DFT results

| crystal | symmetry | system | functional | remark | cell volume per atom [Å3/atom] | experiment |
|---|---|---|---|---|---|---|
| Mo2 Ta1 Ti1 | C2/m | - | optB88-vdW | - | 16.5 | - |
| TiNbMoSi5 | P4/mmm | - | DFT-PBEsol | - | 14.3 | - |
| Cu2 In1 Rh1 | P4/mmm | - | DFT-PBEsol | - | 14.0 | - |
| In2 La3 | Immm | -3.6% biaxial strain in the (010) plane | PET-OMAD-S (machine-learned potential) | - | 29.0 | - |
| SrNiCu2 | R-3m | - | optB86b-vdW | - | 19.0 | - |
| Se2 Si1 | Ibam | at 2 GPa | DFT (LDA) | doubtful: it relaxed to a cell whose proportions differ from the given one's by over 8% | 23.8 | Se2 Si1 (Ibam) at ambient pressure: volume = 28.28 Å³/atom (diffraction) |
| Ca4 Mg1 Te5 | Immm | +2% biaxial strain in the (001) plane | DFT-PBEsol | - | 30.9 | - |
| Hf2 N3 Ti2 | Imm2 | - | DFT-r2SCAN | - | 12.1 | - |